DFT results

tetragonal silicon disulfide (+1.6% isotropic strain within the (001) plane) was studied in PET-OMat-S (machine-learned potential), where its average volume per atom equals 23.6 Å^3/atom. Experiment gives unstrained SiS2 (I-42d) a volume of 21.34 Å³/atom (diffraction).
Within r2SCAN, KNa2SbS2Se2 in Fmm2 is found to have an average volume per atom of 27.2 Å^3/atom.
Within vdW-DF-cx, tetragonal zirconium diantimonide in P4/nmm, #129 is found to have an average volume per atom of 24.1 Å^3/atom. Experiment gives ZrSb2 (Pnnm) a volume of 24.13 Å³/atom (diffraction).
Within SevenNet-l3i5 (machine-learned potential), rhombohedral Au2In2PbSb in R3m, #160 is found to have an average volume per atom of 27.0 Å^3/atom.